formula; space group; system; experiment; theory; remark; result
Y5Ge4Se14; P1; (1-12) surface; -; r2SCAN+rVV10; -; specific surface energy 0.6 J m⁻²
cubic GeSO₆Se; P2₁3, no. 198; (111) face; -; r2SCAN+rVV10; -; specific surface energy 0.9 J m⁻²
Cd3Sn; Pmmn; (100) surface; -; r²SCAN; -; E_vac − EF 4.0 eV
cubic Al₂PtLi; Fm3̄m, no. 225; -; volume 13.44 Å³/atom (diffraction); r²SCAN; -; volume 14 Å³ per atom
NaLa3Tl4; Im-3m; (110) surface; -; RPBE; on the LaTl side of (110), next to La and Tl, at a higher saddle than the lowest, with the bond at 1.36 Å; RPBE energy of the N₂ dissociation transition state relative to the gas-phase molecule and clean surface 0.07 eV
tetragonal dizinc titanate; I4̄2d, no. 122; (110) face; -; r2SCAN+rVV10; about 1.4 eV less on a face of like energy; "electron affinity χ from a semilocal functional 4.80 eV; E_vac − E_VBM (semilocal DFT) 8.52 eV"
Zr2Te; P4/nmm; -; -; r²SCAN; -; bulk modulus B0 41 GPa
rhombohedral OsHf₂C; R3̄m, no. 166; (101̄1) face; -; r²SCAN; -; specific surface energy 2.1 J m⁻²
trigonal trizinc dinitride; P3̄m1, no. 164; -; Zn3N2 (cubic, Ia-3): band gap 1.23 eV (film); HSE06; -; computed Eg 0.2 eV
Cs2NaLaH6; Fm-3m; -; -; an estimate of Ce³⁺'s light (PBEsol ΔSCF and a learned potential's force constants, scaled to measurement); -; est. Ce(III) 5d-to-4f transition energy in emission 2.13 eV
monoclinic Ta₃LaO₉; P2₁/m, no. 11; (102̄) face; -; r²SCAN; -; E_vac − E_VBM 6.8 eV
monoclinic GaCaF₅; C2/c, no. 15; -; -; r2SCAN+rVV10; -; computed Eg 7.0 eV
InAl3S6; R3m; -; -; HSE06+D3; -; volume 20 Å³ per atom
CdZnSe2; P-4m2; -; -; r2SCAN+rVV10; -; "ρ 5.52 g/cc; decomposition energy (negative if stable) 14 meV/atom; E_coh 2.87 eV per atom"
(H2S)2(As4S4); P-1; -; -; r2SCAN+rVV10; -; volume 21 Å³ per atom
tetragonal Ti₆C₂N; P4₂/mnm, no. 136; -; -; r²SCAN; -; "G-modulus 124 GPa; Young's modulus E 309 GPa"
tetragonal ordered Cs₀.₅Rb₀.₅Ta₂O₅F; I4̄m2, no. 119; -; -; r²SCAN; -; heat of formation -3.1 eV per atom
rhombohedral CrSc₃O₆; R3̄, no. 148; -; -; r2SCANh; -; computed Eg 4.4 eV
tetragonal ordered Zr₀.₀₆₂₅Ti₀.₉₃₇₅O₂; I4̄m2, no. 119; (101) face, on: cation; -; r²SCAN; -; "energy of adsorption of H₂O at a metal or metalloid ion site -1.01 eV; energy of adsorption of NH₃ at a metal or metalloid ion site -1.22 eV; E_ads(H₂O) − E_ads(NH₃) on a metal or metalloid ion 0.22 eV"
cubic BeCu₃Mg₂; P4₃32, no. 212; -; -; r²SCAN; -; "ρ 5.19 g/cc; decomposition energy (negative if stable) -3 meV/atom; E_coh 3.28 eV per atom; density of states at the Fermi level 0.42 per eV per atom"
tetragonal InLaSe; P4/nmm, no. 129; -; -; r2SCAN+rVV10; -; volume 29 Å³ per atom
Co21AuAl17Te2; I4mm; -; -; r²SCAN; -; computed Eg 0.0 eV
orthorhombic VRb₂CsSe₃S; Pnma, no. 62; -; -; r2SCAN+rVV10; -; "decomposition energy (negative if stable) 9 meV/atom; E_coh 3.65 eV per atom"
tetragonal V₂U₃Li₂O₁₅; I4₁/amd, no. 141; -; -; r²SCAN; -; volume 15 Å³ per atom